Calculated properties

Within PET-MAD-S 1.6 (machine-learned potential), orthorhombic GeSi2O6 in C222 (+0.8% biaxial strain in the (001) plane) is found to have a volume of 14.6 Å³ per atom.
monoclinic Sc2SnSiO7 in Cm was studied in SevenNet-l3i5 (machine-learned potential), where its bulk modulus equals 118 GPa.
rhombohedral Sn2GeSiO6 in R3 was studied in DFT (LDA), where its hole mass (harmonic mean over directions) equals 0.497 m_e.
Within DFT (PBEsol), cubic WNb in Pm-3m (on the lattice of WMo) is found to have a density of states within about 0.2 eV of the Fermi level of 0.495 states/eV per atom, a mean Fermi velocity of 9.499 10⁵ m/s, a Drude plasma energy (mean over directions) of 8.937 eV and a resistivity times mean free path, ρλ (mean over directions) of 6.214 10⁻¹⁶ Ω m².
Within r2SCAN+rVV10, tetragonal CrReS6 in P4/m (on the lattice of MoReS6) (remark: doubtful) is found to have a density of states within about 0.2 eV of the Fermi level of 0.454 states/eV per atom.
Within DFT (PBE), orthorhombic SrBaHf2O6 in Cmmm (on the lattice of SrBaTi2O6) is found to have a theoretical band gap of 3.78 eV.
Within PET-MAD-S 1.6 (machine-learned potential), corundum-type Ga2O3 is found to have a volume of 9.7 Å³ per atom. Experimentally, Ga2O3 (C2/m) has a volume of 10.44 Å³/atom (273 K, diffraction).
Within MACE-MPA-0+D3(BJ) (machine-learned potential), cubic Sr2HfZrO6 in Fm-3m is found to have a formation energy of -3.52 eV per atom.
Within GFN1-xTB (tight binding), Ga2Al2As3Bi in Pm (+0.5% uniaxial strain along [100]) is found to have a volume of 26.4 Å³ per atom.
Within DFT (r2SCAN), monoclinic Ni2Cu3 in C2/m (remark: doubtful) is found to have a density of states within about 0.2 eV of the Fermi level of 0.708 states/eV per atom.
Within MACE-MPA-0 (machine-learned potential), trigonal MgZnSSe in P3m1 (+2% biaxial strain in the (0001) plane, other dimensions held) is found to have an energy relative to the unstrained cell of 7.126 meV/atom and a mean in-plane stress, positive in tension of 2.317 GPa.
trigonal Sc3B5N8 in P3m1 was studied in r2SCAN+D3(BJ), where its formation energy equals -0.51 eV per atom.
tetragonal GeHf5N8 in I-4 was studied in revPBE, where its electron effective mass equals 0.94 electron masses.
Ba2H3NO6 in P-62m (+1.2% biaxial strain in the (0001) plane) was studied in HSE06@PBE, where its theoretical band gap equals 4.59 eV.
trigonal W3NbS5Se3 in P3m1 was studied in DFT (r2SCAN), where its density of states within about 0.4 eV of the Fermi level equals 0.202 states/eV per atom.
orthorhombic VMoSi4 in Cmmm was studied in PET-OMat-S (machine-learned potential), where its lowest optical phonon at the zone centre (negative if imaginary) equals 189.5 cm⁻¹.